Simulation summary

rock-salt RbBr [Fm-3m]
functional: MACE-MPA-0+D3(BJ) (machine-learned potential)
volume: 40.4 A^3/atom
experiment: volume 40.65 Å³/atom (diffraction)

HgAg6Cl8 (mercury silver chloride) [Fm-3m]
functional: PET-OMat-S (machine-learned potential)
volume: 23.6 A^3/atom

AlB3N4 [Imm2]
functional: PBE+D3(BJ)
volume: 10.3 A^3/atom

AgCrS2 [R3m], -1.5% uniaxial strain along [1-100]
functional: DFT (PBEsol)
volume: 17.3 A^3/atom
experiment: unstrained AgCrS2 (R3m): volume 17.93 Å³/atom (4 K, diffraction)

Y2Sc2GaN5 [R3m]
functional: PET-OMAD-S (machine-learned potential)
volume: 12.0 A^3/atom

LaBiGa2O6 (lanthanum bismuth gallium oxide) [P4/mmm], under 3 GPa
functional: PET-OMat-S (machine-learned potential)
volume: 11.7 A^3/atom

CoNiSnSi (cobalt nickel tin silicide) [P4mm], biaxially strained by -0.5% in the (001) plane
functional: DFT-LDA
volume: 13.2 A^3/atom

TiTa4NbC6 (titanium tantalum niobium carbide) [Cm], -4.5% [010] uniaxial strain
functional: DFT (PBE)
volume: 10.8 A^3/atom

ZrWAlC (zirconium tungsten aluminum carbide) [P-6m2]
functional: SevenNet-l3i5 (machine-learned potential)
volume: 15.1 A^3/atom

SiIn [F-43m]
functional: DFT (PBE)
volume: 28.4 A^3/atom

Bi3Se2S [P-3m1]
functional: DFT (PBEsol)
volume: 26.0 A^3/atom

tantalum pentoxide (Ta2O5) [Cmmm], -0.8% [100] uniaxial strain
functional: DFT (r2SCAN)
volume: 13.8 A^3/atom
experiment: unstrained Ta2O5 (Pmmm): volume 12.73 Å³/atom (diffraction)

Co2Al2O5 (cobalt aluminum oxide) [P63/mmc]
functional: PBE+U
volume: 10.5 A^3/atom

ordered Ni2Ge0.5Si0.5 [Pmc21], biaxially strained by -0.8% in the (100) plane
functional: PET-OMat-S (machine-learned potential)
volume: 11.3 A^3/atom

Ta2NbW2C5 (tantalum niobium tungsten carbide) [R-3m], under 10 GPa
functional: DFT (PBEsol)
volume: 10.4 A^3/atom

ordered Ta0.5Nb0.5S1.25Te0.75 [Cm]
functional: PBE+D3(BJ)
volume: 21.2 A^3/atom